Simulation summary

eta-Cu2In, on the lattice of Ni2In by LDA → D(E) averaged from about 0.2 eV below to about 0.2 eV above EF 0.180 states/eV per atom
Ga2 In3 P5 (space group #160) by GFN1-xTB (tight binding) (remark: without LO-TO splitting) → ω_max(Γ) 368 1/cm
C1 Mo3 N1 Ta1 (space group #8), +2.25% biaxial strain in the (001) plane by r2SCAN → a-axis length 10.28 Å, lattice constant b 3.012 Å, lattice constant c 5.059 Å, D_calc 10.69 g/cm3, mean NN distance 2.123 Å, shortest bond length from C to its first coordination sphere 2.128 Å
AlB2-type MgB2 (space group #191), +1.5% uniaxial strain along [1-100] by PBE+D4 → electronic density of states at the Fermi level N(EF) 0.232 states/eV per atom, ⟨vF⟩ 8.425 10⁵ m/s, ΔE vs. the undeformed cell 2.686 meV atom⁻¹, stress along the uniaxial loading direction (positive for tension) 6.211 GPa
Au2 Sb1 (space group #227) by WC → D(E) averaged from about 0.2 eV below to about 0.2 eV above EF 0.271 states/eV per atom
rock-salt PbTe (space group #225) by vdW-DF-cx → incompressibility 44 GPa; vs experiment: bulk modulus = 39.8 GPa
Ag1 F4 Sb1 (space group #166) by mBJ → theoretical direct gap Eg,dir 3.589 eV
Nb1 V1 W2 (space group #8) by PBEsol → volume per atom 15.5 Å³ per atom
2H-WS2, -2.25% uniaxial strain along [11-20], other dimensions held by r²SCAN+D3(BJ) → lowest ω_opt(Γ) (< 0 if imaginary) 26.69 1/cm
B1 AgCl, -1.5% uniaxial strain along [001] by r2SCAN → ΔE vs. the undeformed cell 0.633 meV atom⁻¹, stress along the uniaxial loading direction (positive for tension) -0.644 GPa
In4Te2SeS (space group P3m1) by PBE+rVV10L (remark: doubtful: the gap is so narrow that the bands may be crossed or inverted) → theoretical band gap Eg 0.08 eV
As1 Li2 P1 Zn2 (space group #160), +1.2% biaxial strain in the (0001) plane by PBE → volume per atom 17.1 Å³ per atom